DFT results

At the DFT (PBEsol) level, PtNi3Ge4 [R3] shows an atomic volume of 13.5 Å³ per atom.
At the HSE06@PBE level, NaAgClBr [R3m] shows a computed bandgap of 3.55 eV.
At the DFT (PBE) level, Y2NiO4 [I4/mmm] shows a total magnetic moment per atom of 0.05 μB/atom.
At the r2SCAN meta-GGA level, Sn2ZnO3 [C2/m] (ε_biax = +1% in the (001) plane) shows a unit-cell edge length a of 9.598 Å, a b of 5.439 Å, a unit-cell parameter c of 8.219 Å, a mass density of 5.873 g/cm^3, a mean distance to the closest neighbouring atom of 2.110 Å and a minimum first-shell distance around Sn of 2.164 Å.
According to DFT (PBE), magnesium metagermanate ilmenite has an ε(0) of 11.4. When MgGeO3 (Pbca) is measured, the static permittivity is 6.8 (polycrystal, microwave dielectric measurement).
At the DFT (PBEsol) level, PtPd5Si3 [Amm2] shows a unit-cell edge length a of 3.519 Å, a b of 11.10 Å, a unit-cell parameter c of 6.449 Å, a mass density of 10.70 g/cm^3 and a mean distance to the closest neighbouring atom of 2.443 Å.
According to DFT (PBEsol), MnCo4Ni3 [P-4m2] (+2% uniaxial deformation along [001]) has an electronic density of states near the Fermi level (within about 0.2 eV) of 0.991 states/eV per atom, a spin polarization near E_F of -38.15 %, a highest spin magnetic moment among all atomic sites of 3.056 μB, a strain energy per atom of 2.078 meV/atom and a uniaxial stress (tension positive) of 3.222 GPa.
According to SevenNet-0+D3(BJ) (machine-learned potential), Ba3ZrSn2O9 [P-3m1] has an atomic volume of 14.7 Å³ per atom.
According to DFT (PBE), Ba2ZrTiO6 [Pmm2] has a largest O–ligand distance in the first coordination shell of 2.141 Å.
At the DFT (PBEsol) level, Sr2ZrTiO6 [P4/mcc] shows a formation enthalpy of -3.32 eV per atom.
At the GW (G0W0 from PBE) level, ScGa2AlN4 [P-42m] (at 4 GPa) shows a computed minimum direct band gap of 4.184 eV.
At the PBE+D2 level, Co8SiN [P-42m] (remark: doubtful: it includes the strain energy of another functional's geometry) shows a formation enthalpy of 0.33 eV per atom.
According to DFT (PBE), La2Ni2In [P4/mbm] has an electronic density of states near the Fermi level (within about 0.2 eV) of 0.701 states/eV per atom.
According to PET-OMat-S (machine-learned potential), In2AlAs3 [I-4m2] (ε_biax = -2.4% in the (110) plane) has a strain energy per atom of 8.312 meV/atom and a ⟨σ_∥⟩ (tension positive) of -2.041 GPa.
At the PBE+U level, B1 neodymium monosulfide shows an atomic volume of 23.7 Å³ per atom. In experiments on it, the volume is 23.33 Å³/atom (diffraction).
At the DFT (PBEsol) level, Fe3Ni3C2 [C2] (-4.5% uniaxial strain along [001]) shows an electronic density of states near the Fermi level (within about 0.2 eV) of 0.806 states/eV per atom, a spin polarization near E_F of -32.93 %, a highest spin magnetic moment among all atomic sites of 1.829 μB, a strain energy per atom of 13.84 meV/atom and a uniaxial stress (tension positive) of -9.858 GPa.